Q: What does DFT-PBEsol give for orthorhombic scandium tantalate in Cmmm, #65 ((100) biaxial strain, ε = -3%)?
A: The atomic volume is 11 Å^3/atom.

Task: estimate the DFT-r2SCAN result for a two-dimensional crystal of tin selenide (biaxial strain ε_∥ = +1.5%) (remark: doubtful: it relaxed to a cell whose proportions differ from the given one's by over 8%).
Answer: strain energy per atom 2.582 meV per atom and mean in-plane 2D stress (positive = tensile) 0.614 N/m

Task: estimate the DFT (LDA) result for cubic tantalum in Fm-3m, #225.
Answer: atomic volume 18 Å^3/atom
In the lab, Ta (P-421m) shows a volume of 18.44 Å³/atom (295 K, diffraction).

Task: estimate the DFT-PBE result for trigonal CoCu in P3m1, #156.
Answer: net magnetization 0.8 μB per atom

Q: What does MACE-MPA-0 (machine-learned potential) give for rhombohedral PdCo3Si4 in R3, #146?
A: The bulk elastic modulus is 223 GPa.

Task: estimate the DFT-PBE result for rhombohedral RuCo in R-3m, #166.
Answer: mean density of states in a window of roughly ±0.4 eV centred on E_F 1.391 states/eV per atom and largest on-site spin moment 1.379 μ_B

Task: estimate the PET-MAD-S 1.6 (machine-learned potential) result for Na3SbS4 in I-43m.
Answer: atomic volume 23 Å^3/atom
Measurements on Na3SbS4 (P-421c) find a volume of 23.39 Å³/atom (diffraction).

Q: What does HSE06@PBE give for orthorhombic ordered Cs0.75Rb0.25Cl in Cmmm, #65 ((001) biaxial strain, ε = +1%)?
A: The computed lowest direct bandgap is 6.125 eV.

Task: estimate the EAM (force field) result for Co3Pb2 in R-3m (remark: doubtful: it relaxed to a cell whose proportions differ from the given one's by over 8%).
Answer: lowest zone-centre optic mode frequency (negative when imaginary) 50.26 cm⁻¹

Q: What does SevenNet-0 (machine-learned potential) give for rhombohedral sodium aluminate in R3m, #160 (under 4.5 GPa pressure)?
A: The atomic volume is 10 Å^3/atom.

Task: estimate the SCAN result for cubic Li2MgPb in Fm-3m, #225.
Answer: atomic volume 19 Å^3/atom
Experimentally, it has a volume of 19.49 Å³/atom (diffraction).

Task: estimate the DFT-PBE result for orthorhombic ordered PbHf0.5Ti0.5O3 in Pmm2, #25 ((001) biaxial strain, ε = -1.6%) (remark: doubtful).
Answer: electron effective mass m* 1.24 m_e

Task: estimate the DFT-PBEsol result for tetragonal Sn2CdP2 in P4mm, #99 (under 10 GPa pressure).
Answer: atomic volume 23 Å^3/atom

Q: What does PET-OMat-S (machine-learned potential) give for orthorhombic lanthanum diantimonide in Cmce, #64 ((001) plane strained biaxially by +2.4%, remaining dimensions unchanged)?
A: The strain energy per atom is 14.94 meV per atom and the direction-averaged in-plane stress σ_ip (positive for tension) is 2.995 GPa.

Q: What does PET-OMat-S (machine-learned potential) give for cubic europium telluride in Fm-3m, #225 (uniaxial strain ε = +2% along [111])?
A: The atomic volume is 35 Å^3/atom.
Experiment gives unstrained EuTe (Fm-3m) a volume of 35.68 Å³/atom (diffraction).

Task: estimate the PET-OMAD-S (machine-learned potential) result for orthorhombic Ta2MoO8 in Cmmm, #65.
Answer: atomic volume 14 Å^3/atom

Task: estimate the rev-vdW-DF2 result for trigonal NbWSe2Te2 in P3m1, #156.
Answer: E_form -0.4 eV atom⁻¹

Q: What does HSE03 give for perovskite YGaO3?
A: The computed E_gap is 5.5 eV.

Q: What does PET-OMAD-S (machine-learned potential) give for trigonal ordered In0.5Ga0.5P0.25Sb0.75 in P3m1, #156?
A: The bulk elastic modulus is 49 GPa.

Q: What does DFT (LDA) give for α-silicon nitride (remark: doubtful: it includes the strain energy of another functional's geometry)?
A: The E_form is -1.5 eV atom⁻¹.
Experiment gives it a formation enthalpy of -828.7 kJ/mol (powder, 298.15 K, fluorine combustion calorimetry).

Q: What does DFT-PBEsol give for K2Y2S3O in Pm (remark: doubtful)?
A: The electron effective mass m* is 0.58 m_e.

Task: estimate the DFT-PBE result for HfMoN in Pmn21.
Answer: DOS at the Fermi level 0.537 states/eV per atom

Task: estimate the PET-OMat-S (machine-learned potential) result for cubic magnesium plumbide in Fm-3m, #225 (uniaxial strain ε = +1.5% along [001]) (remark: without LO-TO splitting).
Answer: highest-frequency Γ mode without LO–TO splitting 195 cm⁻¹

Q: What does r²SCAN+rVV10 give for NbSTe in P-6m2?
A: The atomic volume is 23 Å^3/atom.

Task: estimate the DFT-PBEsol result for trigonal GeSi2 in P-3m1, #164 ((0001) biaxial strain, ε = -1.2%).
Answer: strain energy per atom 3.933 meV per atom and direction-averaged in-plane stress σ_ip (positive for tension) -2.525 GPa

Task: estimate the HSE06@PBE result for cubic cadmium fluoride (under 4.5 GPa pressure).
Answer: computed lowest direct bandgap 5.701 eV
Experimentally, CdF2 (Fm-3m) at ambient pressure has a smallest direct gap of 8.4 eV.

Q: What does PET-OMat-S (machine-learned potential) give for hexagonal ordered Sn0.5Ge0.5 in P-6m2, #187 ((11-20) biaxial strain, ε = +2%)?
A: The strain energy per atom is 6.930 meV per atom and the direction-averaged in-plane stress σ_ip (positive for tension) is 1.808 GPa.

Task: estimate the PBE+U result for Ba2SrTi3O9 in P4mm.
Answer: computed E_gap 2.2 eV

Q: What does DFT-r2SCAN give for wurtzite InP in P63mc?
A: The crystallographic density D_x is 4.706 g/cm³, the mean distance to the closest neighbouring atom is 2.554 Å, the lattice parameter a is 4.167 Å, the length of lattice vector c is 6.843 Å and the average of the 4 shortest interatomic distances from the P site is 2.556 Å.
Experimentally, InP (F-43m) has a density of 4.79 g/cm³ (300 K). Experimentally, InP (P63mc) has a = 4.142, c = 6.801 Å (nanostructure, X-ray diffraction).

Q: What does DFT-r2SCAN give for MgMnZnN3 in Cc (spins ferromagnetic)?
A: The net magnetization is 0.3 μB per atom.

Task: estimate the PET-OMat-S+D3(BJ) (machine-learned potential) result for monoclinic cuprous aluminum tetrachloride in P2/m, #10 (uniaxial strain ε = -1.2% along [100]).
Answer: strain energy per atom 0.275 meV per atom and uniaxial normal stress (compression negative) -0.371 GPa

Q: What does DFT-HSE06 give for ScInGa2O6 in P-3m1 (-3% biaxial strain in the (10-10) plane, other dimensions held)?
A: The computed E_gap is 4.3 eV.